How well do first-principles methods describe Cs2AgInCl6 double perovskite?

Lattice constant a. Calculations give 10.51 Å with PBE+D3, 10.81 Å with BEEF-vdW, 10.65 Å with DFT-PBE, 10.6 Å with PBE0, 10.51 Å with DFT (r2SCAN), 10.42 Å with r2SCAN+rVV10, 10.41 Å with HSE06+D3, 10.48 Å with rev-vdW-DF2, 10.61 Å with hybrid DFT (HSE06), 10.19 Å with DFT (LDA), 10.82 Å with vdW-DF2, 10.38 Å with DFT-PBEsol, 10.5 Å with r2SCAN0 and 10.46 Å with optB86b-vdW. In the lab it is 10.47 Å (cubic double perovskite (elpasolite), 300 K, powder XRD) and 10.469 Å (213 K, diffraction).

Highest zone-center phonon (calculated without LO-TO splitting). Calculations give 273.4 cm⁻¹ with optB88-vdW, 285.4 cm⁻¹ with PBEsol+D4, 266.2 cm⁻¹ with MACE-MPA-0 (machine-learned potential), 271.9 cm⁻¹ with PET-OMAD-S (machine-learned potential), 270.6 cm⁻¹ with PBE+D3(BJ), 280.6 cm⁻¹ with hybrid DFT (HSE06), 282.6 cm⁻¹ with DFT (r2SCAN), 255.5 cm⁻¹ with DFT-PBE, 275.9 cm⁻¹ with DFT-PBEsol and 293 cm⁻¹ with r2SCAN+rVV10. Measurements give 298 cm⁻¹ (powder, Raman spectroscopy).

Volume. Calculations give 29.27 Å³/atom with revTPSS, 27.98 Å³/atom with DFT-PBEsol, 29.74 Å³/atom with PBE0, 28.55 Å³/atom with PET-MAD-S 1.6+D3(BJ) (machine-learned potential), 30.23 Å³/atom with DFT-PBE, 29.3 Å³/atom with MACE-MPA-0+D3(BJ) (machine-learned potential), 28.52 Å³/atom with r2SCAN+D3(BJ)+SOC, 26.45 Å³/atom with DFT (LDA), 28.27 Å³/atom with vdW-DF-cx, 29.65 Å³/atom with revPBE+D3(BJ), 27.41 Å³/atom with PBEsol+D4, 29.08 Å³/atom with DFT (r2SCAN), 29.07 Å³/atom with MS2 and 29 Å³/atom with optB88-vdW. Measurements give 28.68 Å³/atom (213 K, diffraction).